PBE run on TaPbSe2 [P-6m2] finished: mean atomic volume = 25.0 Å³/atom; vs experiment: volume 23.96 Å³/atom (diffraction)
PBEsol run on Al2AsSb [P3m1] finished: elastic stiffness coefficient c13 = 31.15 GPa, elastic stiffness coefficient c33 = 127.7 GPa, elastic stiffness coefficient c44 = 26.59 GPa
PBE run on ordered GaAs0.25Sb0.75 [P-43m] finished: mean atomic volume = 28.4 Å³/atom
MACE-MPA-0 (machine-learned potential) run on MgZnGe2O6 [R3] finished: VRH shear modulus G = 96.79 GPa, Young's modulus (Voigt–Reuss–Hill average) = 246.4 GPa, elastic stiffness coefficient c11 = 340.6 GPa, elastic stiffness coefficient c12 = 133.4 GPa, elastic stiffness coefficient c13 = 98.32 GPa, elastic stiffness coefficient c33 = 297.6 GPa
r2SCAN run on B2 LuIr finished: cell length a = 3.342 Å, mass density = 16.33 g/cm3, mean nearest-neighbour (NN) spacing = 2.895 Å; vs experiment: a = 3.332 Å (CsCl type)
PBE run on InAl3As4 [P-43m], +2.25% uniaxial strain along [001] finished: calculated minimum direct energy gap = 1.043 eV
PBEsol run on ordered Hf0.6Zr0.4O2 [I4/mmm], ε_biax = -1.5% in the (001) plane finished: mean atomic volume = 10.4 Å³/atom
PBE run on Ta3VSe8 [P3m1] finished: magnetization M = 0.08 Bohr magnetons per atom
PET-OMat-S (machine-learned potential) run on ordered GeS0.25Se0.5Te0.25 [Cm] finished: bulk modulus K = 32 GPa
LDA run on TiHfC2 [P63mc] finished: electron effective mass = 0.37 m_e
SevenNet-l3i5 (machine-learned potential) run on strontium hafnate (SrHfO3) [P4/mbm] finished: structural energy difference relative to the Pm-3m form = -20.37 meV atom⁻¹
PBEsol run on ordered WS0.5Se1.5, nanosheet (remark: doubtful) finished: CBM depth below vacuum = 3.43 eV
GW (G₀W₀@PBE) run on rock salt zinc oxide finished: calculated Eg = 2.15 eV; vs experiment: ZnO (P63mc): band gap 3.35 eV (300 K)
PBE run on Pt3Fe [Pm-3m], lattice parameters set to Co3Fe values finished: magnetization M = 0.80 Bohr magnetons per atom; vs experiment: unstrained Pt3Fe (disordered fcc, Fm-3m): saturation moment per atom 1 μB (disordered by cold working, low temperature)
PET-MAD-S 1.6 (machine-learned potential) run on ordered Ba0.5Ca0.5HfO3 [Pm] finished: mean atomic volume = 14.2 Å³/atom
PBE run on cubic zirconium carbide finished: mean atomic volume = 13.2 Å³/atom; vs experiment: volume 12.98 Å³/atom (298 K, diffraction)
PBEsol run on Rb2HgF4 [I4/mmm], under 1 GPa finished: hole effective mass (harmonic mean over directions) = 0.808 m_e
HSE06 run on Y2ScInN4 [I-4m2], +4.5% biaxial strain in the (001) plane finished: calculated Eg = 1.71 eV
PBEsol run on L12 ScGa3 [Pm-3m] finished: mean atomic volume = 16.6 Å³/atom; vs experiment: volume 17.17 Å³/atom (diffraction)
LDA run on LuZn3PAs2 [P-6m2], +0.5% uniaxial strain along [0001] finished: electron effective mass = 0.09 m_e
PBE run on Fe5CoSe6 [P-3m1], -0.75% uniaxial strain along [11-20] finished: N(E) within ~0.4 eV of EF = 1.111 states/eV per atom, spin polarisation near the Fermi level = -43.54 %, largest on-site spin moment = 2.381 μ_B, ΔE vs. the undeformed cell = 0.300 meV atom⁻¹, axial stress under uniaxial loading (tensile positive) = -0.731 GPa
PBEsol run on AuIn [Cm] finished: mean atomic volume = 20.7 Å³/atom
revTPSS run on Ga3SbN4 [Amm2], lattice parameters set to Ga3AlN4 values finished: N(E) within ~0.2 eV of EF = 0.253 states/eV per atom
revPBE run on Ni3AuIn2 [P-3m1] (remark: doubtful: it includes the strain energy of another functional's geometry) finished: formation energy per atom = -0.09 eV per atom